First-principles data

We ran r2SCAN+D3(BJ) on HfTiSe2Te2 (space group Pm) and found that its V/N is 26.2 Å^3/atom.
When Ba4HfZrSn2O12 (space group I4/mmm) is calculated with SevenNet-0 (machine-learned potential), the V/N is 14.9 Å^3/atom.
We ran PBEsol on TiNiSi2 (space group Pmmn) and found that its V/N is 13.0 Å^3/atom.
When HfTiSi2 (space group P21/m) is calculated with PET-OMat-S (machine-learned potential), the V/N is 16.1 Å^3/atom.
We ran LDA on Ag3SbO4 (space group P-43n) and found that its V/N is 14.5 Å^3/atom.
When NbWS4 (space group P1) is calculated with PBE+D3(BJ), the V/N is 17.7 Å^3/atom.
We ran PBE+D3(BJ) on InGaSe2 (space group P-3m1) and found that its V/N is 26.9 Å^3/atom.
When In2Ga2SbP3 (space group Cmm2) is calculated with WC, the V/N is 24.8 Å^3/atom.
We ran r2SCAN on PbGeTi2O6 (space group I4mm) and found that its V/N is 13.1 Å^3/atom.
We ran PBE on Co4HfZrSi4 (space group Cmmm) and found that its V/N is 13.4 Å^3/atom.
When GaAlSb2 (space group R3m) is calculated with LDA, the V/N is 28.3 Å^3/atom.
We ran PET-OMat-S (machine-learned potential) on CaPd2As2 (space group I4/mmm) and found that its V/N is 19.5 Å^3/atom.
We ran PBEsol on ZrO2 (space group Pca21) and found that its V/N is 11.1 Å^3/atom. Measurements on ZrO2 (Pca21) find a volume of 11.28 Å³/atom (diffraction).
We ran PBE on tetragonal Cs2AgF4 and found that its V/N is 21.8 Å^3/atom. In the lab, it shows a volume of 21.27 Å³/atom (diffraction).
We ran PBEsol on Zn5S4Se (space group R3m) and found that its V/N is 19.9 Å^3/atom.
We ran PBEsol on Ta2CSe (space group Imm2) and found that its V/N is 14.2 Å^3/atom.
When Si2N2O (space group Cmc21) is calculated with LDA, the V/N is 11.7 Å^3/atom. Experimentally, it has a volume of 11.70 Å³/atom (diffraction).
When Sn2SiGe (space group Imm2) is calculated with PBE, the V/N is 28.8 Å^3/atom.
When Cd2V2O7 (space group C2/m) is calculated with PBEsol, the V/N is 14.0 Å^3/atom. In experiments on Cd2V2O7 (P-1), the volume is 12.79 Å³/atom (296 K, diffraction).
When Ba2SiGeO6 (space group P21) is calculated with MACE-MPA-0 (machine-learned potential), the V/N is 17.3 Å^3/atom.
We ran r2SCAN on scheelite-type AgO4I and found that its V/N is 14.2 Å^3/atom. When it is measured, the volume is 14.51 Å³/atom (diffraction).
We ran MACE-MPA-0 (machine-learned potential) on LiGaAsI (space group R3m) and found that its V/N is 27.6 Å^3/atom.
When TiZrPTe2 (space group C2/m) is calculated with PBE+D3(BJ), the V/N is 22.4 Å^3/atom.
When K3NaCu4Mo4N8 (space group I-4m2) is calculated with PBE, the V/N is 16.5 Å^3/atom.
When CaMgCl4 (space group C2/m) is calculated with PBE+D4, the V/N is 24.8 Å^3/atom.
We ran r2SCAN+rVV10 on LaOI (space group P4/nmm) and found that its V/N is 26.3 Å^3/atom. Experiment gives LaOI (P4/nmm) a volume of 26.12 Å³/atom (diffraction).
We ran PBEsol on kotulskite (PdTe) (space group P63/mmc) and found that its V/N is 21.0 Å^3/atom. When it is measured, the volume is 21.17 Å³/atom (diffraction).
When scheelite-type PbWO4 is calculated with PET-MAD-S 1.6 (machine-learned potential), the V/N is 15.0 Å^3/atom. In the lab, it shows a volume of 14.91 Å³/atom (1 K, diffraction).
When TiAl (space group C2/m) is calculated with EAM (force field) (remark: doubtful: it relaxed to a cell whose proportions differ from the given one's by over 8%), the V/N is 16.9 Å^3/atom.
We ran PET-OMat-S (machine-learned potential) on Pd2AsP3 (space group P1) and found that its V/N is 18.0 Å^3/atom.
When ScTaRu2Si2 (space group Pmn21) is calculated with PET-OMat-S (machine-learned potential), the V/N is 15.4 Å^3/atom.
We ran EAM (force field) on AgPb (space group Pm-3m) and found that its V/N is 23.1 Å^3/atom.